First-principles data

Compound & Symmetry & Case & Functional & Remark & Result & experiment \\
\hline
hexagonal MnCrB$_{4}$ & P6/mmm & - & HSE & - & net magnetic moment 0.9 μB per atom & - \\
orthorhombic MnFe$_{6}$Al$_{5}$ & Cmmm & - & MACE-MPA-0 (machine-learned potential) & - & lowest optical phonon at the zone centre (negative if imaginary) 93.48 cm⁻¹ & - \\
monoclinic ordered AsSbSe$_{1.5}$Te$_{1.5}$ & P2/m & - & r2SCAN+D3(BJ) & doubtful: the gap is so narrow that the bands may be inverted & hole mass (harmonic mean over directions) 0.176 m_e & - \\
WTeO6 & P-3 & - & GGA-PBEsol & doubtful: two programs disagree under PBEsol & hole mass (harmonic mean over directions) 5.355 m_e & - \\
FeAl4 & I4/m & - & PET-OMat-S (machine-learned potential) & - & lowest optical phonon at the zone centre (negative if imaginary) 188.3 cm⁻¹ & - \\
BaSrCaRuO6 & F-43m & - & HSE & not the ground state & net magnetic moment 0.2 μB per atom & - \\
orthorhombic IrCo$_{3}$Ni & Imm2 & - & SOGGA & - & net magnetic moment 0.0 μB per atom & - \\
cubic Na$_{9}$AsTe$_{3}$ & Pm$\bar{3}$m & - & WC & doubtful: it includes the strain energy of another functional's geometry & formation energy -0.7 eV per atom & - \\
orthorhombic Ti$_{2}$NbPt$_{3}$ & Amm2 & - & GGA-PBEsol & - & formation energy -0.5 eV per atom & - \\
Fr2KScCl6 & Fm-3m & - & r²SCAN & - & volume 33 Å³ per atom & - \\
tetragonal Hf$_{4}$MoIr$_{3}$ & I4/mmm & - & HSE & - & elastic constant C33 400.8 GPa; elastic constant C44 89.61 GPa; Poisson's ratio (Hill average) 0.324; longitudinal speed of sound in a polycrystal 4.442 km/s; transverse speed of sound in a polycrystal 2.268 km/s; elastic Debye temperature 291.9 K & - \\
tetragonal LaReIn$_{5}$ & P4/mmm & - & r²SCAN & - & formation energy -0.2 eV per atom & - \\
Ag5Si & P-62m & - & HSE12s & - & theoretical band gap 0.0 eV & - \\
Ga2Al2BAs5 & R3m & -1.2% uniaxial strain along [0001] & HSE & - & lattice constant a 3.905 Å; lattice constant c 47.42 Å; density 4.604 g/cm³; mean distance to the nearest neighbour 2.331 Å; shortest distance from As to its first shell of neighbours 2.054 Å; longest distance from As to its first shell of neighbours 2.447 Å & - \\
tetragonal MnAu$_{14}$Sn & P4/mmm & - & r2SCAN+rVV10 & doubtful: it includes the strain energy of another functional's geometry & formation energy 0.0 eV per atom & - \\
Ba5SrTi4O14 & Amm2 & at 3 GPa & r²SCAN & - & lattice constant a 5.610 Å; lattice constant b 5.610 Å; lattice constant c 21.00 Å; density 5.979 g/cm³; mean distance to the nearest neighbour 2.150 Å; shortest distance from Ba to its first shell of neighbours 2.638 Å & - \\
MgCdS2 & P4/mmm & - & GGA-PBEsol & - & bulk modulus 83 GPa & - \\
SO2 & Aea2 & +2% uniaxial strain along [010] & HSE06+D3 & - & volume 19 Å³ per atom & unstrained SO2 (Aea2): volume = 18.45 Å³/atom (143 K, diffraction) \\
monoclinic Pt$_{8}$SbP$_{2}$ & C2/m & - & optPBE-vdW & - & formation energy -0.2 eV per atom & - \\
monoclinic SnCdSSe & P2/m & -0.8% (001) biaxial strain & r²SCAN & - & median energy of the optical transitions 3.182 eV; energy relative to the unstrained cell 1.017 meV/atom; mean in-plane stress, positive in tension -0.762 GPa & - \\
rhombohedral Zr$_{3}$TaV$_{8}$ & R3m & - & HSE & - & theoretical band gap 0.0 eV & - \\
tetragonal BaPdGa$_{6}$ & P4/mmm & -1% (001) biaxial strain & GGA-PBEsol & - & volume 20 Å³ per atom & - \\
rhombohedral perovskite lanthanum aluminate & - & strained +3.6% in shear between [1$\bar{1}$00] and [11$\bar{2}$0] & MGGAC & - & mean electron effective mass 0.64 electron masses & - \\
tetragonal BaCuZnGe$_{2}$ & I$\bar{4}$m2 & - & HSE12 & without LO-TO splitting & highest zone-center phonon frequency 196 cm⁻¹ & - \\
orthorhombic ordered Si$_{0.5}$Ge$_{0.375}$Sn$_{0.125}$ & Amm2 & under 1 GPa & HSE & - & theoretical band gap 0.5 eV & - \\
trigonal ordered TiSnS$_{2.5}$Se$_{1.5}$ & P3m1 & - & r2SCAN+D3(BJ) & - & hole mass (harmonic mean over directions) 0.195 m_e & - \\
cubic RuCu & Pm$\bar{3}$m & - & r²SCAN & - & volume 13 Å³ per atom & - \\
monoclinic Ga$_{4}$Al$_{2}$AsSb$_{5}$ & C2 & +0.5% (001) biaxial strain & r²SCAN & - & volume 28 Å³ per atom & - \\
cubic perovskite BaNbO$_{3}$ & Pm$\bar{3}$m & +2% (110) biaxial strain & PBEsol+DMFT & - & largest lasting moment of a d shell in the paramagnet 0.227 μB; largest instantaneous moment of a d shell 1.492 μB; mass enhancement of the quasiparticles 1.263 & - \\
monoclinic ordered Ag$_{2}$GeS$_{2}$Te$_{0.5}$Se$_{0.5}$ & Cm & - & GGA-PBEsol & - & volume 24 Å³ per atom & - \\
rhombohedral TlCu$_{2}$InCl$_{6}$ & R$\bar{3}$ & ε_[11$\bar{2}$0] = -0.75%, uniaxial & GGA-PBEsol & - & volume 27 Å³ per atom & - \\
monoclinic In$_{2}$B$_{4}$AsPSb$_{4}$ & Cm & - & r²SCAN & - & density of states within about 0.4 eV of the Fermi level 0.263 states/eV per atom & - \\